LaGaO3 in Pm-3m; r2SCAN, harmonic; r2SCAN wavenumber of the lowest Γ-point optical phonon (negative when imaginary): 83 cm⁻¹; frequency of the top phonon branch at Γ at the r2SCAN level, ignoring LO-TO splitting: 655 cm⁻¹; r2SCAN minimum phonon frequency ω_min over cell-doubling modes (< 0 if imaginary): -202 cm⁻¹; frequency of the leading phonon instability in r²SCAN (negative, 0 if no mode is unstable): -202 cm⁻¹; max. phonon freq. (r2SCAN): 799 cm⁻¹
rutile SnO2 in P42/mnm; r2SCAN, harmonic; r2SCAN wavenumber of the lowest Γ-point optical phonon (negative when imaginary): 119 cm⁻¹; frequency of the top phonon branch at Γ at the r2SCAN level, ignoring LO-TO splitting: 764 cm⁻¹; r2SCAN minimum phonon frequency ω_min over cell-doubling modes (< 0 if imaginary): 83 cm⁻¹; frequency of the leading phonon instability in r²SCAN (negative, 0 if no mode is unstable): 0 cm⁻¹; max. phonon freq. (r2SCAN): 764 cm⁻¹; avg. phonon freq. (DFT, r2SCAN): 385 cm⁻¹; vs expt.: highest zone-centre phonon 781 cm⁻¹ (Raman)
L12-ordered CoNi₃; r2SCAN, harmonic; r2SCAN wavenumber of the lowest Γ-point optical phonon (negative when imaginary): 208 cm⁻¹; frequency of the top phonon branch at Γ at the r2SCAN level, ignoring LO-TO splitting: 287 cm⁻¹; r2SCAN minimum phonon frequency ω_min over cell-doubling modes (< 0 if imaginary): 150 cm⁻¹; frequency of the leading phonon instability in r²SCAN (negative, 0 if no mode is unstable): 0 cm⁻¹; max. phonon freq. (r2SCAN): 297 cm⁻¹; avg. phonon freq. (DFT, r2SCAN): 204 cm⁻¹
tantalum monoxide in Pm3̄m; r2SCAN, harmonic; r2SCAN wavenumber of the lowest Γ-point optical phonon (negative when imaginary): 93 cm⁻¹; frequency of the top phonon branch at Γ at the r2SCAN level, ignoring LO-TO splitting: 519 cm⁻¹; r2SCAN minimum phonon frequency ω_min over cell-doubling modes (< 0 if imaginary): 88 cm⁻¹; frequency of the leading phonon instability in r²SCAN (negative, 0 if no mode is unstable): 0 cm⁻¹; max. phonon freq. (r2SCAN): 643 cm⁻¹; avg. phonon freq. (DFT, r2SCAN): 307 cm⁻¹
FeB-type titanium monosilicide in Pnma; r2SCAN, harmonic; r2SCAN wavenumber of the lowest Γ-point optical phonon (negative when imaginary): 174 cm⁻¹; frequency of the top phonon branch at Γ at the r2SCAN level, ignoring LO-TO splitting: 464 cm⁻¹; r2SCAN minimum phonon frequency ω_min over cell-doubling modes (< 0 if imaginary): 115 cm⁻¹; frequency of the leading phonon instability in r²SCAN (negative, 0 if no mode is unstable): 0 cm⁻¹; max. phonon freq. (r2SCAN): 465 cm⁻¹; avg. phonon freq. (DFT, r2SCAN): 297 cm⁻¹
SbSe₂ in C2/m; r2SCAN+rVV10, harmonic; r2SCAN wavenumber of the lowest Γ-point optical phonon (negative when imaginary): 22 cm⁻¹; frequency of the top phonon branch at Γ at the r2SCAN level, ignoring LO-TO splitting: 261 cm⁻¹; r2SCAN minimum phonon frequency ω_min over cell-doubling modes (< 0 if imaginary): 12 cm⁻¹; frequency of the leading phonon instability in r²SCAN (negative, 0 if no mode is unstable): 0 cm⁻¹; max. phonon freq. (r2SCAN): 261 cm⁻¹; avg. phonon freq. (DFT, r2SCAN): 122 cm⁻¹
MgSnO3 in R3c; r2SCAN, harmonic; r2SCAN wavenumber of the lowest Γ-point optical phonon (negative when imaginary): 195 cm⁻¹; frequency of the top phonon branch at Γ at the r2SCAN level, ignoring LO-TO splitting: 699 cm⁻¹; r2SCAN minimum phonon frequency ω_min over cell-doubling modes (< 0 if imaginary): 119 cm⁻¹; frequency of the leading phonon instability in r²SCAN (negative, 0 if no mode is unstable): 0 cm⁻¹; max. phonon freq. (r2SCAN): 729 cm⁻¹; avg. phonon freq. (DFT, r2SCAN): 386 cm⁻¹
double perovskite Cs₂F₆InK; r2SCAN, harmonic; r2SCAN wavenumber of the lowest Γ-point optical phonon (negative when imaginary): 31 cm⁻¹; frequency of the top phonon branch at Γ at the r2SCAN level, ignoring LO-TO splitting: 502 cm⁻¹; r2SCAN minimum phonon frequency ω_min over cell-doubling modes (< 0 if imaginary): 40 cm⁻¹; frequency of the leading phonon instability in r²SCAN (negative, 0 if no mode is unstable): 0 cm⁻¹; max. phonon freq. (r2SCAN): 502 cm⁻¹; avg. phonon freq. (DFT, r2SCAN): 181 cm⁻¹
B₃FeNb in Cmcm; r2SCAN, harmonic; r2SCAN wavenumber of the lowest Γ-point optical phonon (negative when imaginary): 167 cm⁻¹; frequency of the top phonon branch at Γ at the r2SCAN level, ignoring LO-TO splitting: 842 cm⁻¹; r2SCAN minimum phonon frequency ω_min over cell-doubling modes (< 0 if imaginary): 85 cm⁻¹; frequency of the leading phonon instability in r²SCAN (negative, 0 if no mode is unstable): 0 cm⁻¹; max. phonon freq. (r2SCAN): 846 cm⁻¹; avg. phonon freq. (DFT, r2SCAN): 455 cm⁻¹